At the PBEsol level, Pb₃CdSn₂Te₆ (Cmmm, #65) shows an enthalpy of formation of -0.32 eV atom⁻¹.
According to WC, LaThZn (Ima2, #46) (remark: doubtful: it includes the strain energy of another functional's geometry) has a ΔE_mix vs. I4/mcm Th₂Zn and I4/mcm La₂Zn of 37.68 meV/atom.
According to rev-vdW-DF2, neutral antisite Nb on the Te sublattice (Nb_Te) (next to 3 W) in NbWTe₄ (P6̄m2, #187) (24 atoms/cell) has an average DOS within approximately ±0.4 eV of the Fermi level of 0.529 states/eV per atom.
At the PBE+D3(BJ) level, a sheet of CuSe (P4/nmm, #129) (1-layer slab) shows a cleavage energy of 0.77 J m-2.
As measured, LaTaO4 (Cmc21) has a volume of 13.70 Å³/atom (diffraction). According to MACE-MPA-0 (machine-learned potential), LaTaO4 (P2/c) has a V/N of 14.1 Å^3/atom.
At the revPBE level, the (010) face of Ca₂PdCd (Amm2, #38) (6.2 Å thin film) (remark: doubtful: it includes the strain energy of another functional's geometry) shows a γ_surf of 0.55 J m-2.
At the PBEsol level, the (010) face of RuVO₄ (Cmmm, #65) (13.1 Å thin film) shows a γ_surf of 0.79 J m-2.
At the MACE-MPA-0 (machine-learned potential) level, Au₄O₃S₃ (C2, #5) shows a V/N of 18.0 Å^3/atom.